DFT results

## zinc-blende Si₀.₅Ge₀.₅ in F4̄3m, cubic, +2% (110) biaxial strain
r2SCAN meta-GGA results
mean atomic volume: 22.0 Å³/atom

## tetragonal W₃Mo₂V in P4/mmm, tetragonal
DFT (PBEsol) results
mean atomic volume: 15.1 Å³/atom

## orthorhombic Al₇Ag in Cmmm, orthorhombic
PET-MAD-S 1.6 (machine-learned potential) results
mean atomic volume: 16.0 Å³/atom

## orthorhombic Cu₄CdSrO₆ in Pmm2, orthorhombic, +1.2% (001) biaxial strain
HSE06 hybrid DFT results
mean atomic volume: 12.8 Å³/atom

## tetragonal ordered Ta₀.₅Nb₀.₅W₀.₅Mo₀.₅ in I4/mmm, tetragonal
HSE06 hybrid DFT results
mean atomic volume: 16.6 Å³/atom

## trigonal ordered Cd₀.₂₅Zn₀.₇₅S₀.₇₅Te₀.₂₅ in P3m1, trigonal, pressure: 1 GPa
Stillinger-Weber (force field) results
mean atomic volume: 23.0 Å³/atom

## monoclinic ScGaK₂O₄ in P2/m, monoclinic
DFT (PBEsol) results
mean atomic volume: 12.8 Å³/atom

## orthorhombic GeS₂ (germanium disulfide) in Pnnm, orthorhombic
MS1 results
mean atomic volume: 22.8 Å³/atom
experiment: GeS2 (I-42d): volume = 22.88 Å³/atom (diffraction)

## orthorhombic GeCu₂O₄ in Fddd, orthorhombic
CHGNet 0.3.0 (machine-learned potential) results
mean atomic volume: 11.3 Å³/atom

## trigonal selenium in P3₁21, trigonal
PET-OMat-S+D3(BJ) (machine-learned potential) results
mean atomic volume: 25.3 Å³/atom
experiment: volume = 26.10 Å³/atom (diffraction)

## 2H-niobium disulfide, -1.2% (0001) biaxial strain
rVV10 results
mean atomic volume: 19.4 Å³/atom

## rhombohedral Y₂GeS in R3̄m, rhombohedral
DFT (PBEsol) results
mean atomic volume: 22.5 Å³/atom